DFT results

Within r2SCAN meta-GGA, MgB9N in R-3m, #166 (at a temperature of 600 K) is found to have a third-order anharmonic force in classically sampled thermal configurations as a percent of the harmonic force of 16, a percentage contribution of four-phonon processes to the scattering of heat-carrying phonons of 10 and an off-diagonal contribution to lattice thermal conductivity in percent of 17. Within HSE06 with spin–orbit coupling, chalcopyrite CuInS2 in I-42d is found to have an undoped electrical conductivity over relaxation time at 900 K of 0.0050 ×10¹⁸ per Ω m s. Ag2BeGeO4 in I-4, #82 (at a temperature of 300 K) was studied in r2SCAN meta-GGA, where its phonon frequency below which 50% of the heat is carried equals 53 1/cm and its phonon frequency below which 90% of the heat is carried equals 314 1/cm. C2/c clinoferrosilite (FeSiO3) was studied in r²SCAN+U, where its computed E_g (direct) equals 2.60 eV. zeta-V2O5 in C2/m was studied in r2SCAN meta-GGA, where its specific heat c_v at 298 K equals 0.685 J/g·K. Within r2SCAN meta-GGA, BaSrGe in Pnma is found to have a u_rms(Ge) along a at 298 K of 0.127 Å, a b-axis RMS displacement of Ge at 298 K of 0.124 Å and an rms vibrational amplitude of germanium in the c direction at 298 K of 0.122 Å. Na4NpO5 in I4/m was studied in r2SCAN meta-GGA, where its average volume per atom equals 13 Å³ per atom. In the lab, it shows a volume of 13.10 Å³/atom (298 K, diffraction). ZnBe3Te4 in P-43m, #215 (at a temperature of 600 K) was studied in r2SCAN meta-GGA, where its median MFP of heat-carrying phonons equals 57 nm, its thermal-conductivity-weighted median phonon group velocity equals 2.2 km/s and its median relaxation time of heat-carrying phonons equals 21 ps. SeS2 in P1, #1 was studied in r²SCAN with spin–orbit coupling, where its σ/τ (undoped, best-conducting axis, 900 K) equals 0.00036 ×10¹⁸ per Ω m s, its undoped electrical conductivity over relaxation time along the second principal axis at 900 K equals 0.00016 ×10¹⁸ per Ω m s and its undoped conductivity-to-relaxation-time ratio in the third most conductive principal direction at 900 K equals 5e-05 ×10¹⁸ per Ω m s. WSe2 in P6_3mc, #186 was studied in r²SCAN+rVV10 and r²SCAN (remark: signs depend on the cell's orientation), where its piezoelectric polarisation per unit strain, e15 equals -0.01 C/m2, its piezoelectric polarisation per unit strain, e31 equals 0.00 C/m2 and its piezoelectric polarisation per unit strain, e33 equals -0.04 C/m2. Ca3YRhO6 in R-3c, #167 was studied in r2SCAN meta-GGA, where its rms vibrational amplitude of oxygen in the c direction at 298 K equals 0.076 Å and its rms displacement of O perpendicular to c at 298 K equals 0.093 Å. AlGeP in P3m1 was studied in HSE06 hybrid DFT, where its high-frequency dielectric constant ε_∞ equals 9.45, its refractive index equals 3.07, its n_max − n_min equals 0.061, its reflectance in the transparent region below the gap equals 0.259 and its electronic polarizability equals 11.3 Å³ per formula unit.